We ran PBEsol on yttrium monoaluminate (YAlO3) [Pnma, no. 62] (+1% biaxial strain in the (100) plane) and found that its volume is 10.3 Å³/atom. Experiment gives unstrained YAlO3 (P63/mmc) a volume of 12.34 Å³/atom (diffraction). When Cu2CdSnSe3Te [Amm2, no. 38] is calculated with PBEsol, the volume is 25.4 Å³/atom. When AgCu2Al4 [Cmmm] is calculated with MS0, the volume is 15.1 Å³/atom. We ran r²SCAN-L on the sodium lanthanum bismuth selenide Na2LaBiSe4 [P2/m, no. 10] and found that its volume is 27.5 Å³/atom. We ran OFR2 on intermetallic Pd3Sn [Fm-3m, no. 225] and found that its volume is 15.8 Å³/atom. In experiments on Pd3Sn (Pm-3m), the volume is 15.61 Å³/atom (diffraction). We ran r²SCAN+rVV10 on C22H10Cl4N2 [P-1, no. 2] (at 3 GPa) and found that its volume is 10.3 Å³/atom. In experiments on C22H10Cl4N2 (P-1) at ambient pressure, the volume is 12.57 Å³/atom (174 K, diffraction). We ran PET-OMat-S (machine-learned potential) on Rb2PdS2 [Cmc21] and found that its volume is 28.0 Å³/atom. We ran HSE06+D3(BJ) on C6H15N3O7 [P21, no. 4] (at 3 GPa) and found that its volume is 7.6 Å³/atom. As measured, C6H15N3O7 (P21) at ambient pressure has a volume of 8.63 Å³/atom (98 K, diffraction). When the lead tin zinc telluride Pb2SnZnTe4 [P4/mmm, no. 123] (at 6 GPa) is calculated with PBEsol, the volume is 27.3 Å³/atom. We ran r²SCAN+D3(BJ) on Ge2H6O2S [Cmcm] (remark: doubtful: two programs disagree under rVV10) and found that its volume is 13.9 Å³/atom. When the barium iridium rhodium oxide BaIrRhO6 [P312, no. 149] is calculated with PBEsol, the volume is 14.7 Å³/atom. When Mg2Cd3S3Se2 [Imm2, no. 44] is calculated with MACE-MPA-0 (machine-learned potential), the volume is 26.5 Å³/atom.